- BaSrS₂O₈ (space group R-3): r2SCAN+D3(BJ) minimum optical phonon frequency ω_min at the Γ point (imaginary modes negative) 76.15 cm-1, average ε∞ 2.609, long-wavelength index of refraction (isotropic average) 1.615, double refraction (ne − no) -0.022
- CaAuZn2Sn (space group I4mm): HSE06 minimum optical phonon frequency ω_min at the Γ point (imaginary modes negative) 55.26 cm-1
- HfZrCu (space group P4/mmm): r2SCAN (remark: doubtful: the average over energy may be far from the value at the Fermi level itself, and can even change the other way) near-Fermi-level density of states (DOS, window half-width ≈ 0.2 eV) 0.515 states/eV per atom
- CaTiTeO₆ (space group P312): PBEsol elastic stiffness constant C13 56.31 GPa, elastic stiffness constant C33 113.2 GPa, elastic stiffness constant C44 42.94 GPa, ν_VRH 0.296, polycrystalline P-wave velocity 6.197 km s⁻¹, polycrystalline shear wave velocity 3.336 km s⁻¹
- Zn5S2Se2Te (space group R3m), -1.5% biaxial strain in the (10-10) plane: r2SCAN computed smallest valence-to-conduction band gap at the same k-point 0.784 eV
- YScInAl (space group P4mm): r2SCAN+D3(BJ)-ATM near-Fermi-level density of states (DOS, window half-width ≈ 0.2 eV) 0.453 states/eV per atom, Fermi-surface average of vF 3.759 10⁵ m/s
- Y₂AgPt₅P₂ (space group I4mm): r2SCAN mass density 12.50 g cm⁻³, average nearest-neighbor distance ⟨dNN⟩ 2.461 Å, unit-cell edge length a 5.651 Å, lattice constant c 11.01 Å, mean nearest-neighbour (NN) separation for platinum 2.340 Å, mean nearest-neighbour (NN) separation for silver 2.356 Å
- AgCuZnSiSe₄ (space group I-4): r2SCAN minimum optical phonon frequency ω_min at the Γ point (imaginary modes negative) 42.75 cm-1, average κL at room temperature 1.535 W/m·K, phonon thermal conductivity perpendicular to the c-axis at room temperature 1.552 W/m·K, κL along the c axis at room temperature 1.502 W/m·K, orientation-averaged phonon thermal conductivity at room temperature for isotopically pure material 1.544 W/m·K
- NbAl7 (space group Fm-3m): PBEsol minimum optical phonon frequency ω_min at the Γ point (imaginary modes negative) 107.5 cm-1, mean free path le of conduction electrons at room temperature 3.889 nm
- AuCu₅ (space group P4/mmm): HSE06 average volume per atom 13 A^3/atom
- HfSSe (space group P3m1): PET-OMat-S+D3(BJ) (machine-learned potential) (remark: without LO-TO splitting) highest-frequency Γ mode without LO–TO splitting 321 cm-1
- CoAu5 (space group Cmmm): PBEsol (remark: not the ground state) near-Fermi-level density of states (DOS, window half-width ≈ 0.2 eV) 0.900 states/eV per atom, spin polarization near the Fermi level -66.94 %, shear modulus (VRH average) 26.23 GPa, isotropic Young's modulus in the Voigt–Reuss–Hill (VRH) scheme 74.88 GPa, largest local spin magnetic moment μ_spin 1.792 μB, ν_VRH 0.427
- ZrPtPdIn (space group F-43m): SevenNet-0 (machine-learned potential) average volume per atom 18 A^3/atom
- ZnGa₃Si₄ (space group Imm2), using the ZnGa₃Al₄ cell parameters: HSEsol computed E_gap 0.0 eV
- SrZrO₂Se (space group P4mm): PBEsol CBM effective mass 0.45 mₑ
- Ag₂GaBO₄ (space group I-4): LDA (remark: doubtful) hole effective mass (harmonic mean over directions) 2.852 mₑ
- AlIn₃S₄Se₂ (space group Cm): PBEsol K0 20 GPa
- Ag4Al (space group Cmmm): PBEsol (remark: without LO-TO splitting) highest-frequency Γ mode without LO–TO splitting 289 cm-1
- Ba2Cu3O5 (space group Cmmm): HISS+SOC computed E_gap 0.0 eV
- Li₃ClIBr (space group Cc): r2SCAN+SOC Li₃ClI₂–Li₃ClBr₂ mixing energy (Imm2 endmembers as reference) 3.485 meV atom⁻¹
- Ga₂AlAsSb₂ (space group Imm2): PBEsol computed E_gap 0.2 eV
- monoclinic Ba₂BiTaO₆, uniaxial strain ε = +1% along [001]: BEEF-vdW ΔE vs. the undeformed cell 0.728 meV atom⁻¹, uniaxial normal stress (compression negative) 1.557 GPa
- MgCd₃S₂Se₂ (space group Pm): LDA hole effective mass (harmonic mean over directions) 0.265 mₑ
- Ba3InO (space group Pm-3m): rMS-RPBEl formation energy from the elements -1.2 eV per atom
- CsGaS₂ (space group C2): PET-OMAD-S (machine-learned potential) formation energy from the elements -1.1 eV per atom
- Mo2SSe2Te (space group Pm), -1% biaxial strain in the (001) plane: HSE06+D3 computed smallest valence-to-conduction band gap at the same k-point 1.770 eV, ΔE vs. the undeformed cell 3.088 meV atom⁻¹, half-trace of the in-plane stress tensor (compression negative) -2.319 GPa
- AgRb₂GaF₆ (space group P-3m1): PBEsol average volume per atom 19 A^3/atom
- TaGeP (space group P4/nmm): PET-MAD-S 1.6 (machine-learned potential) average volume per atom 16 A^3/atom
- Cs2Rb2AuI2Br (space group Cmmm): PET-MAD-S 1.6+D3(BJ) (machine-learned potential) average volume per atom 49 A^3/atom
- TaTiSi (space group P-62m): HISS near-Fermi-level density of states (DOS, window half-width ≈ 0.2 eV) 0.369 states/eV per atom
- Mg₂CdTe₂Se (space group Cmc2₁): PBEsol K0 41 GPa
- SrHfO₃ (strontium hafnate) (space group R-3), (0001) biaxial strain, ε = +2%: r2SCAN static k value 13; vs measured: unstrained SrHfO3 (orthorhombic perovskite, Pnma): static permittivity = 26.2 (300 K, parallel-plate capacitance)